In the lab, WS2 (P63/mmc) shows a smallest direct gap of 1.97 eV (spectroscopic ellipsometry). We ran PBE on WS2 (P63/mmc, #194) and found that its computed Eg^dir is 1.830 eV.